Computed values

Q: What does the learned potential PET-MAD, at its own relaxed structure and not DFT's give for hexagonal YAg₃Ga₂ intermetallic (space group P6/mmm)?
A: The MLIP-relaxed volume is 19.24 Å³/atom, the MLIP formation energy (MLIP-relaxed structures) is -0.244 eV/atom and the energy relative to competing phases from a machine-learning potential at its own optimized geometries is 147 meV atom⁻¹.

Q: What does PBEsol give for orthorhombic SrCa₂Cd intermetallic (space group Cmcm)?
A: The V/N is 37.2 Å³/atom.

Task: estimate the r2SCAN result for LiSn2P2 (space group R-3m).
Answer: spread of SC gap Δ(k) over the FS, r2SCAN 24 %, coherence length ξ of the defect-free superconductor calculated with the r2SCAN functional 139 nm, λL (clean limit, r2SCAN) 90 nm, electron–phonon coupling constant times mean square phonon energy in r2SCAN 131 meV² and ω_log (r2SCAN) 5.8 meV

Task: estimate the r2SCAN result for cubic PaGa₃ intermetallic (space group Pm3̄m).
Answer: magnetic moment per atom 0.00 μ_B/atom

Task: estimate the r2SCAN+D4 result for trigonal Cl1 Ga2 P1 S1 (space group P3m1).
Answer: magnetic moment per atom 0.00 μ_B/atom

Task: estimate the r2SCAN+rVV10, for the best-conducting or the mean polarisation result for tetragonal scandium rhodium oxide (Sc₂RhO₂) (space group I4/mmm).
Answer: energy ħω_pl of the lowest plasma resonance (highest-conductivity or mean polarisation) 9.56 eV

Q: What does r2SCAN+rVV10 give for Li2Ge3ON4 (space group Cm)?
A: The E_f is -0.81 eV/atom.

Q: What does phonons alone in r2SCAN, at 300 K give for HfSiAs (space group P4/nmm)?
A: The electronic mean free path ℓ at T = 300 K calculated with r²SCAN is 9.2 nm.

Q: What does r2SCAN+rVV10 give for orthorhombic Bi1 Cl2 F2 Rb1 (space group Cmcm)?
A: The energy relative to the most stable decomposition products is 30 meV atom⁻¹.

Q: What does r2SCAN give for trigonal As1 Cu1 I1 Sc1 (space group P3̄m1)?
A: The theoretical electronic band gap is 0.89 eV.

Q: What does r2SCAN give for tetragonal praseodymium oxytelluride (space group I4/mmm)?
A: The V/N is 21.9 Å³/atom.
Experimentally, Pr2O2Te (I4/mmm) has a volume of 21.16 Å³/atom (diffraction).

Q: What does HSE06 with spin-orbit coupling give for NaPt2S3 (space group R-3m)?
A: The theoretical electronic band gap is 1.81 eV.

Q: What does r2SCAN with spin-orbit coupling give for TlIrCl6 (space group R-3m)?
A: The electronic band gap (r2SCAN meta-GGA, SOC included) is 0.53 eV and the non-trivial energy gap calculated with r2SCAN is 0.00 eV.

Task: estimate the r2SCAN result for WFeP2 (space group P63/mmc) (no spin).
Answer: crystal density 9.59 g/cm³, atomization energy per atom 5.21 eV/atom and electronic density of states at the Fermi level N(EF) 0.549 per eV per atom

Task: estimate the r2SCAN, of the electrons alone, at long wavelengths result for smirnite (Bi₂O₂(TeO₃)).
Answer: refraction index 2.240 and linear birefringence 0.073
In the lab, Bi2O2(TeO3) (Aem2) shows a refractive index of 2.46 (smirnite, at 589 nm, greatest principal value).

Task: estimate the r2SCAN result for β-HfNBr (space group R-3m).
Answer: hole effective mass in the heaviest direction 1.85 m_0, energy separation between the highest and second-highest valence bands at the VBM k-point 0.83 eV, smallest vertical gap to the next band up among states near the conduction band edge 1.24 eV, minimum splitting between the top two valence bands near the VBM 0.70 eV and mean in-plane me* (r²SCAN) 0.60 m_0

Task: estimate the r2SCAN result for cubic lanthanum dihydride.
Answer: phonon-limited resistivity at 300 K along the most conductive direction (r2SCAN) 21.12 micro-ohm cm

Q: What does r2SCAN's bands fitted to HSE06's (with spin-orbit coupling) give for hexagonal lead telluride (space group P6₃/mmc) (temperature: 600, bands: hse06, doping: 20)?
A: The bandgap of the input band structure (HSE06 with spin-orbit coupling, negative if the bands overlap) is 0.02 eV.

Q: What does HSE06 give for MnGe3Te4 (space group Pm)?
A: The theoretical electronic band gap is 0.67 eV.

Task: estimate the r2SCAN+U result for orthorhombic Sr₂Fe₂F₁₀·H₂O (space group Cmce).
Answer: magnetic moment per atom 0.00 μ_B/atom

Q: What does HSE06 give for tetragonal zinc nitride fluoride (space group P4₁2₁2)?
A: The theoretical electronic band gap is 2.70 eV.
When Zn2NF (phase not stated) is measured, the band gap is 2.8 eV.

Q: What does r2SCAN give for rhombohedral calcium yttrium germanide (CaY₂Ge) (space group R3̄m)?
A: The magnetic moment per atom is 0.16 μ_B/atom.

Q: What does r2SCAN give for hexagonal calcium palladium phosphide (CaPdP) (space group P6₃/mmc)?
A: The photon-energy span of the optically clear window above the lowest-lying plasmon mode is 0.00 eV, the hyperbolic window width ΔE is 0.66 eV, the C* value in CIELAB colour space is 10, the perceptual lightness L* is 75, the colour coordinate a* is -6 and the CIELAB b* is 9.

Q: What does PBEsol give for BaSn5 (space group P6/mmm)?
A: The logarithmic average phonon frequency ω_log is 6.9 meV, the clean-limit London penetration depth is 41 nm, the ξ_clean is 245 nm, the spread of SC gap Δ(k) over the FS is 41 % and the electron–phonon coupling constant times mean square phonon energy is 61 meV².